DFT results

Be2Mg2Se3Te in R3m, -2% uniaxial strain along [1-100] by r2SCAN => lowest optical phonon at the zone centre (negative if imaginary) 27.28 cm⁻¹, mean electronic relative permittivity 5.260, long-wavelength refractive index (mean over directions) 2.294
barium aluminum oxide (BaAl2O4) in C2 by PBEsol (remark: without LO-TO splitting) => highest zone-center phonon 953 cm-1
Ba2PdCuSb2 in P-6m2 by PBEsol (remark: doubtful) => resistivity at 300 K 27 μΩ cm
Al3InAs2Sb2 in R3m, +3% biaxial strain in (0001), no Poisson relaxation by r2SCAN (remark: without LO-TO splitting) => highest zone-center phonon 348 cm-1
HfMgN2 in R-3m by PBEsol => lowest optical phonon at the zone centre (negative if imaginary) 156.9 cm⁻¹, mean lattice thermal conductivity at 300 K 19.33 W/(m K), lattice thermal conductivity across the c axis at 300 K 22.26 W/(m K), lattice thermal conductivity along the c axis at 300 K 13.47 W/(m K), mean lattice thermal conductivity at 300 K with a single isotope of each element 19.67 W/(m K)
HgYNS in R-3m by PET-OMat-S+D3(BJ) (machine-learned potential) (remark: doubtful: the cell is unstable against strain in DFT) => elastic constant C44 8.04 GPa, Poisson's ratio (Hill average) 0.336
GaInCdSe2Te2 in C2, [001] axis strained uniaxially by +1.2% by HSE06 => theoretical smallest direct gap 1.762 eV
SiGe3O8 in P1 by r²SCAN+rVV10 (remark: doubtful: it includes the strain energy of another functional's geometry) => energy of mixing from GeO2 and SiO2 in the Ama2 structure 6.646 meV/atom
CaZnSn in P63mc, at 1 GPa by HSE06 => volume 23 Å³/atom [experiment: CaZnSn (P63mc) at ambient pressure: volume = 23.86 Å³/atom (diffraction)]
1T-silicon ditelluride, [11-20] axis strained uniaxially by -2% by optB88-vdW (remark: without LO-TO splitting) => highest zone-center phonon 286 cm-1
CuCo3 in I4/mmm by MACE-MPA-0 (machine-learned potential) => lowest optical phonon at the zone centre (negative if imaginary) 164.3 cm⁻¹
PdCoAs in F-43m by RPA@r²SCAN => formation energy -0.1 eV/atom